Computed values

Within r2SCAN+U, rutile molybdenum dioxide is found to have a volume per atom of 11.6 Å³ per atom. Measurements on MoO2 (P42/mnm) find a volume of 11.02 Å³/atom (diffraction).